Compound  Space group  measured  Theory  Remark  Bulk modulus B [GPa]
Ta4AlC3  P63/mmc  bulk modulus = 260 GPa  r2SCAN  -  248
CoCO3  R-3c  bulk modulus = 125 GPa (calcite structure, powder, 300 K, high-pressure energy-dispersive XRD)  PBE+D3, Reuss's bound, as under hydrostatic pressure  D3 may have made this false  119
europium manganite  Pnma  bulk modulus = 170 GPa (orthorhombic perovskite, 300 K, synchrotron powder XRD in diamond anvil cell)  r²SCAN0  -  172
dipotassium magnesium dicarbonate  R3̄m  bulk modulus = 57 GPa (single crystal, synchrotron single-crystal XRD in a diamond-anvil cell)  vdW-DF3-opt2, Reuss's bound, as under hydrostatic pressure  -  56
gamma-dinickel orthosilicate  -  bulk modulus = 227 GPa (spinel, isothermal, K' fixed at 4)  PBE  -  198
δ-hafnium(III) nitride  -  bulk modulus = 306 GPa (rock salt, from single-crystal elastic constants)  vdW-DF-cx  -  291
1T-TiSe2  P-3m1  -  vdW-DF-cx  -  41
AlB2-type chromium diboride  -  bulk modulus = 230 GPa (powder, high-pressure X-ray diffraction)  PBEsol  -  276